DFT results

- rhombohedral TaSe2H (R3m), on the lattice of TaS2H: HSE06+D3 wavenumber of the lowest-lying optical phonon at the Brillouin zone centre (negative if imaginary) 170.7 cm-1
- NiCu3 (I4/mmm): r2SCAN bulk resistivity at room temperature 2.3 uOhm cm; vs measured: Cu0.75Ni0.25 (alloy, Fm-3m): resistivity = 30.6 μΩ cm (polycrystal, 293 K, annealed, nominal composition)
- rhombohedral Na4ZnAs2 (R-3m): PET-MAD-S 1.6 (machine-learned potential) mean atomic volume 26.4 Å³/atom
- double antiperovskite Li6OSI2: MACE-MPA-0 (machine-learned potential) formation energy from the elements -1.45 eV atom⁻¹
- tetragonal MgSc4Zr (P4/mmm): PBEsol+SOC DOS near EF (about ±0.2 eV) 1.550 states/eV per atom
- trigonal Hf2TaS2Se4 (P3m1): HSE06+D3(BJ) (remark: doubtful: it includes the strain energy of another functional's geometry) formation energy from the elements -1.38 eV atom⁻¹
- monoclinic Co2PdNi2 (C2/m): SevenNet-0 (machine-learned potential) bulk modulus B0 206 GPa
- tetragonal RbNa2BN2 (I4/mmm): r2SCAN harmonic mean of the directional hole effective masses 2.422 m₀
- La2PdCuGe2 (P-6m2), +0.8% uniaxial strain along [1-100]: r2SCAN DOS near EF (about ±0.2 eV) 0.513 states/eV per atom, ΔE vs. the undeformed cell 0.550 meV atom⁻¹, uniaxial normal stress (compression negative) 0.869 GPa
- cubic plumbous oxide (PbO) (Fm-3m): PBEsol mean atomic volume 17.3 Å³/atom; vs measured: PbO (P4/nmm): volume = 19.64 Å³/atom (diffraction)
- zinc blende cadmium(II) telluride (F-43m), +1.5% shear strain between [001] and [110]: PBEsol (remark: without LO-TO splitting) highest optical phonon frequency at Γ 141 cm-1; vs measured: unstrained CdTe (F-43m): highest zone-centre phonon = 141 cm⁻¹ (Raman scattering)
- orthorhombic LaNi3Ag2 (Cmmm): PBEsol formation energy from the elements -0.16 eV atom⁻¹
- InGaAl2B2Sb6 (Cm): HSE06 formation energy from the elements 0.14 eV atom⁻¹
- tetragonal Si5C3Ge2 (I-4m2): optB88-vdW DOS near EF (about ±0.2 eV) 0.166 states/eV per atom
- monoclinic ordered Si1.5Ge0.5C3 (Cm): vdW-DF3-opt2 electron effective mass m* 0.48 m₀
- cubic ordered Mg1.75Zn0.25Ge (P-43m): LDA mean atomic volume 20.4 Å³/atom
- orthorhombic V5Pt (Cmmm): MACE-MPA-0 (machine-learned potential) (remark: without LO-TO splitting) highest optical phonon frequency at Γ 258 cm-1
- rhombohedral Sr2AsBr (R-3m), +1.2% biaxial strain in the (0001) plane: PBEsol (remark: without LO-TO splitting) highest optical phonon frequency at Γ 152 cm-1
- TiSeTe (P-3m1): optB88-vdW mean atomic volume 24.6 Å³/atom
- Mg3Zn3Se5Te (P3m1): LAK harmonic mean of the directional hole effective masses 0.370 m₀
- rhombohedral TlIrS2 (R-3m): PBEsol calculated E_gap 0.00 eV
- rhombohedral BeZn3STe3 (R3m): r2SCAN wavenumber of the lowest-lying optical phonon at the Brillouin zone centre (negative if imaginary) 65.24 cm-1
- PdIn (P63/mmc): SCAN+rVV10 DOS near EF (about ±0.2 eV) 0.339 states/eV per atom, Fermi-surface average of vF 9.080 10⁵ m/s
- orthorhombic Cs2KNaOI2 (Immm), -2.4% biaxial strain in the (001) plane: r2SCAN (remark: without LO-TO splitting) highest optical phonon frequency at Γ 271 cm-1